Calculated properties

PET-OMat-S (machine-learned potential) gives Fe₅Mn₃Pt₂ (space group R3̄m) an elastic constant C44 of 40.10 GPa. GGA-PBEsol predicts that YScN₂ (space group P4/mmm) (remark: doubtful) has an elastic constant C44 of 139.3 GPa, a Poisson's ratio (Hill average) of 0.200, a longitudinal speed of sound in a polycrystal of 8.426 km/s, a transverse speed of sound in a polycrystal of 5.159 km/s and an elastic Debye temperature of 724.0 K. PET-OMAD-S+D3(BJ) (machine-learned potential) predicts that InGaAl₂Sb₄ (space group P4̄m2) has an elastic constant C44 of 33.24 GPa. PET-MAD-S 1.6 (machine-learned potential) gives KGaF4 (space group I-4m2) an elastic constant C44 of 15.93 GPa. Experiment gives unstrained CdTe (F-43m) a Poisson's ratio of 0.4, a longitudinal speed of sound of 3.08 km/s and a Debye temperature of 162 K. Experiment gives unstrained CdTe (zincblende, F-43m) a transverse speed of sound of 1.7 km/s (300 K). PET-MAD-S 1.6+D3(BJ) (machine-learned potential) predicts that cinnabar-type CdTe (using the HgTe cell parameters) (remark: doubtful) has an elastic constant C44 of 17.61 GPa, a Poisson's ratio (Hill average) of 0.324, a longitudinal speed of sound in a polycrystal of 3.121 km/s, a transverse speed of sound in a polycrystal of 1.593 km/s and an elastic Debye temperature of 168.1 K. Experimentally, CeO2 (Fm-3m) has a C44 of 60 GPa (Brillouin scattering), a Poisson's ratio of 0.311 (cubic), a longitudinal speed of sound of 6.357 km/s (cubic fluorite, ceramic, ultrasonic time of flight in Paris-Edinburgh press), a transverse speed of sound of 3.39 km/s (cubic fluorite, ceramic, ultrasonic time of flight in Paris-Edinburgh press) and a Debye temperature of 455 K (polycrystal, calorimetric, T^3 term of the heat capacity below 10 K). LDA predicts that cubic CeO₂ has an elastic constant C44 of 67.71 GPa, a Poisson's ratio (Hill average) of 0.314, a longitudinal speed of sound in a polycrystal of 6.600 km/s, a transverse speed of sound in a polycrystal of 3.434 km/s and an elastic Debye temperature of 488.2 K. MACE-MPA-0 (machine-learned potential) gives ZrRuN2 (space group P4/mmm) an elastic constant C44 of 44.18 GPa, a Poisson's ratio (Hill average) of 0.382, a longitudinal speed of sound in a polycrystal of 6.720 km/s, a transverse speed of sound in a polycrystal of 2.933 km/s and an elastic Debye temperature of 442.0 K. GGA-PBE predicts that GaAlAsSb (space group P3m1) (remark: doubtful) has an elastic constant C44 of 26.04 GPa, a Poisson's ratio (Hill average) of 0.265, a Vickers hardness (empirical estimate) of 4.390 GPa, a longitudinal speed of sound in a polycrystal of 4.493 km/s, a transverse speed of sound in a polycrystal of 2.539 km/s and an elastic Debye temperature of 280.2 K. PET-MAD-S 1.6 (machine-learned potential) gives Zr₃W₃Sb₂ (space group R32) an elastic constant C44 of 78.74 GPa. MACE-MPA-0 (machine-learned potential) gives In₂GaAlSe₆ (space group P6̄m2) an elastic constant C44 of 22.47 GPa. PET-OMat-S (machine-learned potential) gives NbSiC₂ (space group R3m) an elastic constant C44 of 49.33 GPa, a Poisson's ratio (Hill average) of 0.312, a longitudinal speed of sound in a polycrystal of 7.750 km/s, a transverse speed of sound in a polycrystal of 4.048 km/s and an elastic Debye temperature of 581.4 K. LDA gives Sn₂GeSi (space group P3m1) (remark: doubtful) an elastic constant C44 of 31.71 GPa, a Poisson's ratio (Hill average) of 0.242, a Vickers hardness (empirical estimate) of 5.758 GPa, a longitudinal speed of sound in a polycrystal of 4.597 km/s, a transverse speed of sound in a polycrystal of 2.683 km/s and an elastic Debye temperature of 297.2 K. PET-OMat-S (machine-learned potential) gives ZnSiN₂ (space group R3̄m) (using the ZnGeN₂ cell parameters) an elastic constant C44 of 5.61 GPa, a Poisson's ratio (Hill average) of 0.356, a longitudinal speed of sound in a polycrystal of 5.930 km/s, a transverse speed of sound in a polycrystal of 2.803 km/s and an elastic Debye temperature of 438.1 K. As measured, Pt (Fm-3m) has a C44 of 76 GPa (fcc), a Poisson's ratio of 0.39, a longitudinal speed of sound of 3.96 km/s (polycrystal, 293 K), a transverse speed of sound of 1.79 km/s (ultrasonic) and a Debye temperature of 233 K (approximate value). r²SCAN gives Pt (space group Fm-3m) an elastic constant C44 of 62.74 GPa, a Poisson's ratio (Hill average) of 0.406, a longitudinal speed of sound in a polycrystal of 4.055 km/s, a transverse speed of sound in a polycrystal of 1.612 km/s and an elastic Debye temperature of 218.9 K. PET-OMat-S (machine-learned potential) predicts that Sn₃Si₇ (space group R3m) has an elastic constant C44 of 37.42 GPa, a Poisson's ratio (Hill average) of 0.234, a Vickers hardness (empirical estimate) of 6.157 GPa, a longitudinal speed of sound in a polycrystal of 5.626 km/s, a transverse speed of sound in a polycrystal of 3.313 km/s and an elastic Debye temperature of 375.3 K. SevenNet-l3i5 (machine-learned potential) gives RuCo₂TiSi₈ (space group P4/mmm) an elastic constant C44 of 73.10 GPa, a Poisson's ratio (Hill average) of 0.391, a longitudinal speed of sound in a polycrystal of 6.308 km/s, a transverse speed of sound in a polycrystal of 2.672 km/s and an elastic Debye temperature of 370.0 K.